Simulation summary

formula & symmetry & functional & volume per atom [Å3/atom] & measured \\
\hline
LaCuAcO4 & I4mm & r2SCAN+rVV10 & 13.9 & - \\
tetragonal Ni₃Pd₅ & P4/mmm, no. 123 & r2SCAN meta-GGA & 13.5 & - \\
rhombohedral FeRuF₆ & R-3, no. 148 & r2SCAN+U & 12.4 & - \\
cubic CdTi₂Se₄ & Fd-3m, no. 227 & r2SCAN meta-GGA & 23.8 & - \\
Ni3Cm4O9 & C2/m & r2SCAN meta-GGA & 12.8 & - \\
MnO & R-3m & r2SCAN+U & 11.0 & MnO (Fm-3m): volume = 10.96 Å³/atom (diffraction) \\
tetragonal KLiSi₂ & I-42d, no. 122 & r2SCAN meta-GGA & 31.2 & - \\
NiSeS & Pmn21 & r2SCAN meta-GGA & 17.1 & - \\
tetragonal Ag₂Cu₂O₅ & P4₂/m, no. 84 & r2SCAN meta-GGA & 12.8 & - \\
tetragonal Rh₃CuBe₂ & P4/mmm, no. 123 & r2SCAN meta-GGA & 11.3 & - \\
Na2Ca8Pb3Bi2 & I4/mmm & DFT (PBE) & 37.3 & - \\
bcc Sn & Im-3m, no. 229 & r2SCAN meta-GGA & 26.8 & Sn (I41/amd): volume = 27.06 Å³/atom (298 K, diffraction) \\
tetragonal IrBe₃ & I4/mmm, no. 139 & r2SCAN meta-GGA & 9.6 & - \\
orthorhombic LaRuIr₂Si₂ & Imma, no. 74 & r2SCAN meta-GGA & 16.6 & - \\
V2RuBeP2 & P-4m2 & r2SCAN+rVV10 & 11.8 & - \\
Ba3TaAs5 & P63/m & r2SCAN meta-GGA & 28.1 & - \\
monoclinic KNa₃WO₅ & C2/m, no. 12 & r2SCAN+rVV10 & 14.4 & volume = 15.13 Å³/atom (diffraction) \\
orthorhombic RbKO & Pnma, no. 62 & r2SCAN+rVV10 & 20.7 & - \\
Co2NiAl & F-43m & r2SCAN meta-GGA & 11.3 & - \\
K2BaHgSb2 & Pmc21 & r2SCAN+rVV10 & 35.1 & - \\
monoclinic CsHfTaO₅ & C2/m, no. 12 & DFT (PBEsol) & 16.4 & - \\
tetragonal Er₂MgGe₂ & P4/mbm, no. 127 & r2SCAN meta-GGA & 21.6 & - \\
tetragonal La₅Mn₄Si₄H₆ & I4/mmm, no. 139 & r2SCAN meta-GGA & 17.0 & - \\
triclinic Sr₅NiZn₄ & P-1, no. 2 & r2SCAN meta-GGA & 30.2 & - \\